{"formula": "trigonal ordered CdS0.5Se0.5", "sg": "P3m1", "xc": "MACE-MPA-0 (machine-learned potential)", "cell volume per atom [Å³/atom]": 28.2}
{"formula": "rock-salt SiC", "sg": "Fm-3m", "case": "+2.4% uniaxial strain along [111]", "xc": "GFN1-xTB (tight binding)", "cell volume per atom [Å³/atom]": 9.4, "lab value": "unstrained SiC (R3m): volume 10.35 Å³/atom (diffraction)"}
{"formula": "rhombohedral Ba1 Pb3", "sg": "R-3m", "xc": "PET-MAD-S 1.6 (machine-learned potential)", "cell volume per atom [Å³/atom]": 34.3}
{"formula": "orthorhombic As3 Ga1 In2", "sg": "Imm2", "xc": "PBEsol", "cell volume per atom [Å³/atom]": 26.3}
{"formula": "orthorhombic Al1 Cu6 Ge1", "sg": "Pmm2", "case": "-2% (100) biaxial strain", "xc": "r²SCAN", "cell volume per atom [Å³/atom]": 11.9}
{"formula": "monoclinic Ge8 Si3 Sn3", "sg": "Cm", "case": "+2.25% axial strain in the [001] direction", "xc": "GFN1-xTB (tight binding)", "cell volume per atom [Å³/atom]": 25.4}
{"formula": "face-centered cubic Ag", "xc": "PBE", "cell volume per atom [Å³/atom]": 17.8, "lab value": "volume 16.87 Å³/atom (diffraction)"}
{"formula": "monoclinic B1 In1 N1 Sb1", "sg": "Cm", "case": "pressure: 0.5 GPa", "xc": "LDA", "cell volume per atom [Å³/atom]": 17.3}
{"formula": "hexagonal Cl1 Li1 N1 Ta1", "sg": "P-6m2", "xc": "PET-OMat-S (machine-learned potential)", "cell volume per atom [Å³/atom]": 13.4}
{"formula": "tetragonal ordered Ge0.5Si0.5O2", "sg": "I4_1md", "xc": "rigid-ion Morse (force field)", "cell volume per atom [Å³/atom]": 8.9}
{"formula": "Ta3NbO10", "sg": "Cm", "case": "-1.5% biaxial strain in the (100) plane", "xc": "PBEsol", "cell volume per atom [Å³/atom]": 13.6}
{"formula": "rhombohedral ordered Sc0.6In0.4N", "sg": "R-3m", "case": "-1.5% (0001) biaxial strain", "xc": "PET-MAD-S 1.6 (machine-learned potential)", "cell volume per atom [Å³/atom]": 11.5}
{"formula": "rhombohedral Ga1 O3 Ti1", "sg": "R3c", "xc": "PBEsol", "cell volume per atom [Å³/atom]": 10.2}
{"formula": "trigonal Mg8 S4 Se3 Te1", "sg": "P3m1", "case": "+1.5% (0001) biaxial strain", "xc": "PBE", "cell volume per atom [Å³/atom]": 26.2}
{"formula": "rhombohedral Ga4 S1 Se2 Te1", "sg": "R3m", "case": "-1.5% axial strain in the [11-20] direction", "xc": "PET-MAD-S 1.6+D3(BJ) (machine-learned potential)", "cell volume per atom [Å³/atom]": 24.7}
{"formula": "orthorhombic Al2 O6 Sr1 Zr1", "sg": "Imm2", "case": "pressure: 1.5 GPa", "xc": "PBE", "cell volume per atom [Å³/atom]": 10.5}
{"formula": "rock-salt InN", "xc": "LDA", "cell volume per atom [Å³/atom]": 12.1, "lab value": "InN (P63mc): volume 15.39 Å³/atom (diffraction)"}
{"formula": "cubic Ta", "sg": "Im-3m", "xc": "PBEsol", "cell volume per atom [Å³/atom]": 17.6, "lab value": "volume 18.06 Å³/atom (diffraction)"}
{"formula": "NiPd", "sg": "C2/m", "xc": "PBE", "cell volume per atom [Å³/atom]": 13.3}
{"formula": "hexagonal ordered GaSe0.5S0.5", "sg": "P6_3mc", "case": "+0.75% (0001) biaxial strain", "xc": "revPBE+D3", "cell volume per atom [Å³/atom]": 23.8}
{"formula": "orthorhombic Ge4 Hf1 Nb1", "sg": "F222", "case": "+1.5% (001) biaxial strain", "xc": "PBE", "cell volume per atom [Å³/atom]": 17.6}
{"formula": "BaPbHf2O6", "sg": "P4/mmm", "case": "at 5 GPa", "xc": "PET-OMat-S (machine-learned potential)", "cell volume per atom [Å³/atom]": 14.2}
{"formula": "Li2NaCrF6", "sg": "Fm-3m", "xc": "PBE", "cell volume per atom [Å³/atom]": 13.4}
{"formula": "AlB2-type YB2", "case": "+0.8% (0001) biaxial strain", "xc": "PBEsol", "cell volume per atom [Å³/atom]": 12.0, "lab value": "unstrained YB2 (P6/mmm): volume 11.98 Å³/atom (diffraction)"}
{"formula": "trigonal Ge7 Pb1", "sg": "P3m1", "case": "pressure: 4 GPa", "xc": "PBEsol", "cell volume per atom [Å³/atom]": 23.4}
{"formula": "orthorhombic B1 In3 P2 Sb2", "sg": "Cmm2", "case": "pressure: 3 GPa", "xc": "PET-MAD-S 1.6 (machine-learned potential)", "cell volume per atom [Å³/atom]": 24.3}
{"formula": "CuPt-ordered GaAs0.5Sb0.5", "case": "pressure: 3 GPa", "xc": "PET-OMat-S (machine-learned potential)", "cell volume per atom [Å³/atom]": 25.5}
{"formula": "SnGe2O6", "sg": "C2", "case": "-1.2% biaxial strain in the (001) plane", "xc": "TPSS", "cell volume per atom [Å³/atom]": 15.5}
{"formula": "tetragonal Al2 Rh1 Ru3 Ti2", "sg": "P4/mmm", "case": "-2% (001) biaxial strain", "xc": "PBE", "cell volume per atom [Å³/atom]": 13.8}
{"formula": "CoMn", "sg": "P-3m1", "xc": "PBEsol", "cell volume per atom [Å³/atom]": 10.2}
{"formula": "orthorhombic C1 Hf2 N1", "sg": "Pmmn", "case": "-1.6% (100) biaxial strain", "xc": "optB88-vdW", "cell volume per atom [Å³/atom]": 11.8}
{"formula": "CdZn3S2Se2", "sg": "R3m", "case": "+2.4% biaxial strain in the (11-20) plane", "xc": "Stillinger-Weber (force field)", "cell volume per atom [Å³/atom]": 23.1}